Computed values

We ran Boltzmann equation in PET-OMAD, on a structure that the potential relaxed and DFT didn't on CsYZnTe3 [Cmcm] (temperature: 300) and found that its mean lattice thermal conductivity at 300 K by the Boltzmann equation in a learned potential is 0.84 W/(m K), its lattice thermal conductivity in its best direction at 300 K by the Boltzmann equation in a learned potential is 1.28 W/(m K), its lattice thermal conductivity in its worst direction at 300 K by the Boltzmann equation in a learned potential is 0.30 W/(m K), its ratio of the best direction's lattice thermal conductivity to the worst's at 300 K by the Boltzmann equation in a learned potential is 4.23, its mean lattice thermal conductivity with one isotope of each element at 300 K by the Boltzmann equation in a learned potential is 0.85 W/(m K) and its mean width of the phonons, as a share of their frequency, at 300 K by the Boltzmann equation in a learned potential is 3.20 %. When Ag2CuCoO4 [P2/m] (temperature: 300) is calculated with Boltzmann equation in PET-OMat, on a structure that the potential relaxed and DFT didn't (remark: without scattering by spins), the mean lattice thermal conductivity at 300 K by the Boltzmann equation in a learned potential is 22.28 W/(m K), the lattice thermal conductivity in its best direction at 300 K by the Boltzmann equation in a learned potential is 25.29 W/(m K), the lattice thermal conductivity in its worst direction at 300 K by the Boltzmann equation in a learned potential is 17.97 W/(m K), the ratio of the best direction's lattice thermal conductivity to the worst's at 300 K by the Boltzmann equation in a learned potential is 1.41, the mean lattice thermal conductivity with one isotope of each element at 300 K by the Boltzmann equation in a learned potential is 22.67 W/(m K) and the lattice thermal conductivity along a at 300 K by the Boltzmann equation in a learned potential is 18.00 W/(m K). In the lab, La2O2S (P-3m1) shows a thermal conductivity of 0.05 W/(cm K) (hexagonal, single crystal). When La2O2S [P-3m1] (temperature: 300) is calculated with Boltzmann equation in PET-MAD, on a structure that the potential relaxed and DFT didn't, the mean lattice thermal conductivity at 300 K by the Boltzmann equation in a learned potential is 9.27 W/(m K), the lattice thermal conductivity in its best direction at 300 K by the Boltzmann equation in a learned potential is 9.86 W/(m K), the lattice thermal conductivity in its worst direction at 300 K by the Boltzmann equation in a learned potential is 8.10 W/(m K), the ratio of the best direction's lattice thermal conductivity to the worst's at 300 K by the Boltzmann equation in a learned potential is 1.22, the mean lattice thermal conductivity with one isotope of each element at 300 K by the Boltzmann equation in a learned potential is 9.30 W/(m K) and the mean width of the phonons, as a share of their frequency, at 300 K by the Boltzmann equation in a learned potential is 1.80 %. We ran Boltzmann equation in PET-MAD, on a structure that the potential relaxed and DFT didn't on MgP2O6 [C2/c] (temperature: 300) and found that its mean lattice thermal conductivity at 300 K by the Boltzmann equation in a learned potential is 1.76 W/(m K), its lattice thermal conductivity in its best direction at 300 K by the Boltzmann equation in a learned potential is 1.85 W/(m K), its lattice thermal conductivity in its worst direction at 300 K by the Boltzmann equation in a learned potential is 1.61 W/(m K), its ratio of the best direction's lattice thermal conductivity to the worst's at 300 K by the Boltzmann equation in a learned potential is 1.15, its mean lattice thermal conductivity with one isotope of each element at 300 K by the Boltzmann equation in a learned potential is 1.76 W/(m K) and its mean width of the phonons, as a share of their frequency, at 300 K by the Boltzmann equation in a learned potential is 2.75 %. We ran Boltzmann equation in PET-OMat, on a structure that the potential relaxed and DFT didn't on mcbirneyite (Cu3V2O8) (temperature: 300) (remark: without scattering by spins) and found that its mean lattice thermal conductivity at 300 K by the Boltzmann equation in a learned potential is 4.93 W/(m K) and its mean lattice thermal conductivity with one isotope of each element at 300 K by the Boltzmann equation in a learned potential is 4.95 W/(m K). We ran Boltzmann equation in PET-OMat, on a structure that the potential relaxed and DFT didn't on CrVO4-III (temperature: 300) (remark: without scattering by spins) and found that its mean lattice thermal conductivity at 300 K by the Boltzmann equation in a learned potential is 22.38 W/(m K), its lattice thermal conductivity in its best direction at 300 K by the Boltzmann equation in a learned potential is 24.10 W/(m K), its lattice thermal conductivity in its worst direction at 300 K by the Boltzmann equation in a learned potential is 20.38 W/(m K), its ratio of the best direction's lattice thermal conductivity to the worst's at 300 K by the Boltzmann equation in a learned potential is 1.18, its mean lattice thermal conductivity with one isotope of each element at 300 K by the Boltzmann equation in a learned potential is 22.50 W/(m K) and its lattice thermal conductivity along a at 300 K by the Boltzmann equation in a learned potential is 24.10 W/(m K). We ran Boltzmann equation in PET-MAD, on a structure that the potential relaxed and DFT didn't on MgSe [F-43m] (temperature: 300) and found that its mean lattice thermal conductivity at 300 K by the Boltzmann equation in a learned potential is 24.73 W/(m K), its lattice thermal conductivity in its best direction at 300 K by the Boltzmann equation in a learned potential is 24.73 W/(m K), its lattice thermal conductivity in its worst direction at 300 K by the Boltzmann equation in a learned potential is 24.73 W/(m K), its ratio of the best direction's lattice thermal conductivity to the worst's at 300 K by the Boltzmann equation in a learned potential is 1.00, its mean lattice thermal conductivity with one isotope of each element at 300 K by the Boltzmann equation in a learned potential is 27.55 W/(m K) and its mean width of the phonons, as a share of their frequency, at 300 K by the Boltzmann equation in a learned potential is 0.67 %. When kesterite Ag2ZnGeS4 (temperature: 300) is calculated with Boltzmann equation in PET-MAD, on a structure that the potential relaxed and DFT didn't, the mean lattice thermal conductivity at 300 K by the Boltzmann equation in a learned potential is 0.69 W/(m K), the lattice thermal conductivity in its best direction at 300 K by the Boltzmann equation in a learned potential is 0.72 W/(m K), the lattice thermal conductivity in its worst direction at 300 K by the Boltzmann equation in a learned potential is 0.64 W/(m K), the ratio of the best direction's lattice thermal conductivity to the worst's at 300 K by the Boltzmann equation in a learned potential is 1.12, the mean lattice thermal conductivity with one isotope of each element at 300 K by the Boltzmann equation in a learned potential is 0.70 W/(m K) and the mean width of the phonons, as a share of their frequency, at 300 K by the Boltzmann equation in a learned potential is 4.95 %. When MgSiN2 [Pna2_1] (temperature: 300) is calculated with Boltzmann equation in PET-MAD, on a structure that the potential relaxed and DFT didn't, the mean lattice thermal conductivity at 300 K by the Boltzmann equation in a learned potential is 48.48 W/(m K), the lattice thermal conductivity in its best direction at 300 K by the Boltzmann equation in a learned potential is 49.54 W/(m K), the lattice thermal conductivity in its worst direction at 300 K by the Boltzmann equation in a learned potential is 46.40 W/(m K), the ratio of the best direction's lattice thermal conductivity to the worst's at 300 K by the Boltzmann equation in a learned potential is 1.07, the mean lattice thermal conductivity with one isotope of each element at 300 K by the Boltzmann equation in a learned potential is 50.53 W/(m K) and the mean width of the phonons, as a share of their frequency, at 300 K by the Boltzmann equation in a learned potential is 0.47 %. Measurements on SnS (Pnma) find a thermal conductivity of 1.23 W/(m K) (polycrystal, 295 K, less the electrons' part, laser flash). We ran Boltzmann equation in PET-MAD, on a structure that the potential relaxed and DFT didn't on SnS [Pnma] (temperature: 300) and found that its mean lattice thermal conductivity at 300 K by the Boltzmann equation in a learned potential is 2.27 W/(m K), its lattice thermal conductivity in its best direction at 300 K by the Boltzmann equation in a learned potential is 4.04 W/(m K), its lattice thermal conductivity in its worst direction at 300 K by the Boltzmann equation in a learned potential is 0.96 W/(m K), its ratio of the best direction's lattice thermal conductivity to the worst's at 300 K by the Boltzmann equation in a learned potential is 4.21, its mean lattice thermal conductivity with one isotope of each element at 300 K by the Boltzmann equation in a learned potential is 2.31 W/(m K) and its mean width of the phonons, as a share of their frequency, at 300 K by the Boltzmann equation in a learned potential is 2.42 %. When α-Bi2O3 [P2_1/c] (temperature: 300, grain: 20) is calculated with Boltzmann equation in PET-MAD, on a structure that the potential relaxed and DFT didn't, the mean lattice thermal conductivity at 300 K by the Boltzmann equation in a learned potential is 1.76 W/(m K), the lattice thermal conductivity in its best direction at 300 K by the Boltzmann equation in a learned potential is 2.16 W/(m K), the lattice thermal conductivity in its worst direction at 300 K by the Boltzmann equation in a learned potential is 1.40 W/(m K), the ratio of the best direction's lattice thermal conductivity to the worst's at 300 K by the Boltzmann equation in a learned potential is 1.54, the mean lattice thermal conductivity with one isotope of each element at 300 K by the Boltzmann equation in a learned potential is 1.76 W/(m K) and the mean width of the phonons, as a share of their frequency, at 300 K by the Boltzmann equation in a learned potential is 4.62 %. When LiGaGeO4 [Imma] (temperature: 300) is calculated with Boltzmann equation in PET-OMat, on a structure that the potential relaxed and DFT didn't, the mean lattice thermal conductivity at 300 K by the Boltzmann equation in a learned potential is 12.57 W/(m K), the lattice thermal conductivity in its best direction at 300 K by the Boltzmann equation in a learned potential is 13.11 W/(m K), the lattice thermal conductivity in its worst direction at 300 K by the Boltzmann equation in a learned potential is 11.75 W/(m K), the ratio of the best direction's lattice thermal conductivity to the worst's at 300 K by the Boltzmann equation in a learned potential is 1.12, the mean lattice thermal conductivity with one isotope of each element at 300 K by the Boltzmann equation in a learned potential is 12.84 W/(m K) and the mean width of the phonons, as a share of their frequency, at 300 K by the Boltzmann equation in a learned potential is 1.60 %. When Sm2NiCoO6 [P21/c] (temperature: 300) is calculated with Boltzmann equation in PET-OMat, on a structure that the potential relaxed and DFT didn't (remark: without scattering by spins), the mean lattice thermal conductivity at 300 K by the Boltzmann equation in a learned potential is 4.99 W/(m K), the lattice thermal conductivity in its best direction at 300 K by the Boltzmann equation in a learned potential is 5.65 W/(m K), the lattice thermal conductivity in its worst direction at 300 K by the Boltzmann equation in a learned potential is 4.32 W/(m K), the ratio of the best direction's lattice thermal conductivity to the worst's at 300 K by the Boltzmann equation in a learned potential is 1.31, the mean lattice thermal conductivity with one isotope of each element at 300 K by the Boltzmann equation in a learned potential is 5.07 W/(m K) and the lattice thermal conductivity along a at 300 K by the Boltzmann equation in a learned potential is 5.02 W/(m K). We ran Boltzmann equation in PET-MAD, on a structure that the potential relaxed and DFT didn't on Li2HfO3 [Cmmm] (temperature: 300) and found that its mean lattice thermal conductivity at 300 K by the Boltzmann equation in a learned potential is 11.87 W/(m K), its lattice thermal conductivity in its best direction at 300 K by the Boltzmann equation in a learned potential is 15.62 W/(m K), its lattice thermal conductivity in its worst direction at 300 K by the Boltzmann equation in a learned potential is 5.05 W/(m K), its ratio of the best direction's lattice thermal conductivity to the worst's at 300 K by the Boltzmann equation in a learned potential is 3.10, its mean lattice thermal conductivity with one isotope of each element at 300 K by the Boltzmann equation in a learned potential is 11.95 W/(m K) and its mean width of the phonons, as a share of their frequency, at 300 K by the Boltzmann equation in a learned potential is 4.65 %. When CdGa4As4Se [R3m] (temperature: 300) is calculated with Boltzmann equation in PET-MAD, on a structure that the potential relaxed and DFT didn't, the mean lattice thermal conductivity at 300 K by the Boltzmann equation in a learned potential is 11.22 W/(m K), the lattice thermal conductivity in its best direction at 300 K by the Boltzmann equation in a learned potential is 13.94 W/(m K), the lattice thermal conductivity in its worst direction at 300 K by the Boltzmann equation in a learned potential is 5.77 W/(m K), the ratio of the best direction's lattice thermal conductivity to the worst's at 300 K by the Boltzmann equation in a learned potential is 2.41, the mean lattice thermal conductivity with one isotope of each element at 300 K by the Boltzmann equation in a learned potential is 11.46 W/(m K) and the mean width of the phonons, as a share of their frequency, at 300 K by the Boltzmann equation in a learned potential is 0.84 %. We ran Boltzmann equation in PET-OMat, on a structure that the potential relaxed and DFT didn't on VOF2 [Cc] (temperature: 300) (remark: without scattering by spins) and found that its mean lattice thermal conductivity at 300 K by the Boltzmann equation in a learned potential is 7.81 W/(m K), its lattice thermal conductivity in its best direction at 300 K by the Boltzmann equation in a learned potential is 8.43 W/(m K), its lattice thermal conductivity in its worst direction at 300 K by the Boltzmann equation in a learned potential is 7.51 W/(m K), its ratio of the best direction's lattice thermal conductivity to the worst's at 300 K by the Boltzmann equation in a learned potential is 1.12, its mean lattice thermal conductivity with one isotope of each element at 300 K by the Boltzmann equation in a learned potential is 7.82 W/(m K) and its lattice thermal conductivity along a at 300 K by the Boltzmann equation in a learned potential is 7.51 W/(m K).